DFT-PBEsol gives TiZn3 intermetallic (space group Fm-3m) a formation energy of -0.11 eV per atom.

DFT-PBE predicts that B2 ScPt has a formation energy of -1.21 eV per atom. As measured, it has a formation enthalpy of -209.6 kJ/mol.

DFT-PBEsol gives PbCdSe2 (lead cadmium selenide) (space group R-3m) a formation energy of -0.50 eV per atom.

DFT-PBE gives CuPt-ordered InGaP2 (space group R3m) a formation energy of -0.30 eV per atom.

DFT-PBE gives HfTi3N4 (hafnium titanium nitride) (space group Cmmm) a formation energy of -1.93 eV per atom.

PW91 gives Ti2InC MAX phase (remark: doubtful: it includes the strain energy of another functional's geometry) a formation energy of -0.73 eV per atom.

MACE-MPA-0 (machine-learned potential) gives TaAl (space group P4/mmm) a formation energy of -0.22 eV per atom. Experimentally, TaAl (phase not stated) has a formation enthalpy of -19.2 kcal/mol (298 K).

PET-MAD-S 1.6 (machine-learned potential) predicts that TaZrC2 (tantalum zirconium carbide) (space group P4/mmm) has a formation energy of -0.88 eV per atom.

PBEsol+D3(BJ) predicts that Ca2ZnN2 (calcium zinc nitride) (space group I4/mmm) has a formation energy of -0.91 eV per atom. In the lab, Ca2ZnN2 (I4/mmm) shows a formation enthalpy of -379 kJ/mol (298 K, calorimetry).

DFT-PBE gives HfVB2 (hafnium vanadium boride) (space group P4/mmm) a formation energy of -0.27 eV per atom.

DFT-PBE gives ZrTiNb2N4 (zirconium titanium niobium nitride) (space group I-4m2) (remark: doubtful: it includes the strain energy of another functional's geometry) a formation energy of -1.30 eV per atom.

DFT-PBEsol gives CdHg3S4 (cadmium mercury sulfide) (space group Cm) a formation energy of -0.28 eV per atom.

PET-OMAD-S (machine-learned potential) predicts that Nb2TaC3 (niobium tantalum carbide) (space group P-3m1) has a formation energy of -0.65 eV per atom.

DFT-PBEsol predicts that hexagonal NbB2 has a formation energy of -0.79 eV per atom. When it is measured, the formation enthalpy is -246.9 kJ/mol (hexagonal).

DFT-PBE gives LiMg7 intermetallic (space group P-6m2) a formation energy of -0.02 eV per atom.

DFT-PBEsol predicts that Ca3Ag (space group Pm-3m) has a formation energy of -0.02 eV per atom.

DFT (r2SCAN) gives wurtzite SiGe a formation energy of 0.03 eV per atom.

DFT-PBEsol gives YGaN2 (yttrium gallium nitride) (space group P3m1) a formation energy of -0.94 eV per atom.

DFT-PBEsol predicts that ZrTi2N3 (space group P-3m1) has a formation energy of -1.88 eV per atom.

PET-OMat-S (machine-learned potential) predicts that SbGa3P4 (space group I-42m) has a formation energy of -0.11 eV per atom.

DFT-PBE predicts that Na2HgS2 (sodium mercury sulfide) (space group I4/mmm) has a formation energy of -0.80 eV per atom.

PET-OMAD-S+D3(BJ) (machine-learned potential) predicts that InAl2N3 (indium aluminum nitride) (space group P3m1) has a formation energy of -0.95 eV per atom.

DFT-PBEsol gives TaVN (tantalum vanadium nitride) (space group P4/nmm) a formation energy of -0.99 eV per atom.

DFT-PBEsol gives CdZn2Te3 (cadmium zinc telluride) (space group I-4m2) a formation energy of -0.38 eV per atom.

DFT-PBEsol predicts that rock-salt CaS has a formation energy of -2.21 eV per atom. Experiment gives CaS (Fm-3m) a formation enthalpy of -482 kJ/mol, or -2.5 eV/atom (cubic).

PET-MAD-S 1.6 (machine-learned potential) predicts that Zr2TiN (zirconium titanium nitride) (space group P6_3/mmc) has a formation energy of -0.92 eV per atom.

DFT (LDA) gives Zr2TaC2N (space group P-3m1) a formation energy of -1.34 eV per atom.

PET-OMAD-S (machine-learned potential) predicts that As1 Mo1 Si1 (space group P4/nmm) has a formation energy of -0.37 eV per atom.

DFT (LDA) predicts that Al3S2 (aluminum sulfide) (space group R32) has a formation energy of -0.20 eV per atom.

WC predicts that TaRuRhAl intermetallic (space group P4mm) has a formation energy of -0.68 eV per atom.

PET-OMat-S (machine-learned potential) predicts that CaZn2Sb2 (calcium zinc antimonide) (space group P-3m1) has a formation energy of -0.44 eV per atom.

PET-OMAD-S (machine-learned potential) gives ε-TiH2 (space group I4/mmm) a formation energy of -0.60 eV per atom. In experiments on it, the formation enthalpy is -144.3 kJ/mol, or -0.4985 eV/atom (298.15 K).